Simulation summary

| Crystal | Symmetry | Method | Remark | ΔE_f [eV/atom] | measured |
|---|---|---|---|---|---|
| Sc3CoIn2 | P4/mmm | HSE06 | - | -0.58 | - |
| LiH3O2 | C2/m | SevenNet-0+D3(BJ) (machine-learned potential) | - | -1.41 | formation enthalpy -188.77 kcal/mol (single crystal, 298 K) |
| MgAgO2 | Cmmm | MACE-MPA-0 (machine-learned potential) | - | -1.40 | - |
| BeZnI2Br2 | C2 | PBEsol+D3(BJ) | doubtful: it includes the strain energy of another functional's geometry | -0.99 | - |
| CsNaCdO2 | C2/m | LDA | doubtful: it includes the strain energy of another functional's geometry | -1.36 | - |
| ScSbO4 | C2/m | r2SCAN | - | -2.48 | - |
| Mg5ZnO6 | P-3m1 | PBEsol | - | -2.53 | - |
| CuAu-type copper indium sulfide | - | PBEsol | - | -0.51 | CuInS2 (I-42d): formation enthalpy -222 kJ/mol (give or take 0.034, from 902 to 1,110 K, by Knudsen-cell mass spectrometry) |